DFT results

Within PBEsol, TiSnSi2O8 [#47] is found to have a ΔE_f of -2.5 eV atom⁻¹. monoclinic cupric fluoride (uniaxial strain ∥ [001]: -3%) was studied in PBE (remark: not the ground state; doubtful), where its total magnetic moment per atom equals 0.3 Bohr magnetons per atom. Within SevenNet-0 (machine-learned potential), CdHgSeTe [#160] is found to have a volume per atom of 34 Å3/atom. Within Stillinger-Weber (force field), Cd3SSeTe [Imm2] is found to have a volume per atom of 29 Å3/atom. As measured, Si3N4 (P63/m) has a formation enthalpy of -828 kJ/mol (powder, 298.15 K, fluorine combustion calorimetry). Within PET-OMat-S (machine-learned potential), beta-silicon nitride (starting from the P63/m structure) is found to have a ΔE_f of -1.2 eV atom⁻¹. Within PBEsol, In2Ga3AlAs6 [Cm] is found to have a volume per atom of 24 Å3/atom. Within r²SCAN, Ba2TiPbO6 [#38] (remark: doubtful: it includes the strain energy of another functional's geometry) is found to have a ΔE_f of -2.7 eV atom⁻¹. 1T-HfSe2 [P-3m1] (-2% biaxial strain in the (0001) plane) was studied in LDA, where its lowest optical phonon frequency at Γ (imaginary shown as negative) equals 109.7 cm-1. Within SevenNet-l3i5 (machine-learned potential), CdZrH6 [#166] is found to have a lowest optical phonon frequency at Γ (imaginary shown as negative) of -328.3 cm-1. Fe2CoNi [#8] (P = 5 GPa) was studied in PBEsol, where its electronic density of states near the Fermi level (within about 0.2 eV) equals 0.930 states/eV per atom, its mean magnitude of the group velocity on the Fermi surface equals 2.583 10⁵ m/s, its DOS spin polarization near E_F equals -54.13 % and its max. atomic spin moment m_s equals 2.546 μ_B. Experimentally, unstrained SiC (6H, P63mc) has a hole mass of 1 m_e. Within GFN1-xTB (tight binding), 21R-silicon carbide ((0001) in-plane biaxial strain of +2%) is found to have a m_h* (harmonic average over directions) of 0.740 m0, an E_strain of 13.36 meV atom⁻¹ and a ⟨σ_∥⟩ (tension positive) of 9.172 GPa. Within PBE, SnSiC2 [P63mc] is found to have an ε(0) of 12. Within PET-MAD-S 1.6 (machine-learned potential), TiSnS4 [#74] (uniaxial strain ∥ [001]: +0.5%) is found to have a volume per atom of 22 Å3/atom. Within PBE, a sheet of hafnium ditelluride (HfTe2) is found to have a work function φ of 4.8 eV. Cs2ClBr [#123] (biaxially strained by +3% in the (001) plane, cell otherwise fixed) was studied in PBEsol, where its electron effective mass equals 0.33 m0. lutetium niobate (LuNbO4) [#115] was studied in PBEsol, where its calculated energy gap equals 1.4 eV. In experiments on unstrained AlN (wurtzite, P63mc), the band gap is 6.2 eV (298 K). 2H-aluminum nitride (+3.6% shear deformation between [0001] and [11-20]) was studied in GW (G0W0 from PBE), where its calculated lowest direct band-gap energy E_dir equals 5.810 eV. Experimentally, Fe0.333Co0.333Ni0.333 (alloy, Fm-3m) has a saturation moment per atom of 1.702 μB (5 K, SQUID magnetometry). FeCoNi [#44] was studied in WC, where its total magnetic moment per atom equals 1.6 Bohr magnetons per atom. HfZr2N3 [#164] ((0001) in-plane biaxial strain of -3%) was studied in SevenNet-l3i5 (machine-learned potential), where its E_strain equals 29.16 meV atom⁻¹ and its ⟨σ_∥⟩ (tension positive) equals -13.37 GPa. Within GFN1-xTB (tight binding), WSSe [#160] is found to have a Voigt–Reuss–Hill shear modulus of 45.15 GPa, a Young's modulus (Voigt–Reuss–Hill average) of 108.6 GPa, an elastic stiffness c11 of 199.9 GPa, an elastic stiffness c12 of 29.61 GPa and an elastic stiffness c13 of 14.57 GPa. Within WC, Li2Mg2CS [#99] is found to have a volume per atom of 16 Å3/atom. Within PBE, Ru2PtNi [#12] (using the Fe2PtNi cell parameters) is found to have a calculated energy gap of 0.0 eV. PdNi3Si2 [P-3m1] was studied in PBE, where its ΔE_f equals -0.5 eV atom⁻¹. Within vdW-DF, Mg2AsBr [#160] (remark: doubtful: the gap is so narrow that the bands may be inverted) is found to have an electron effective mass of 0.15 m0.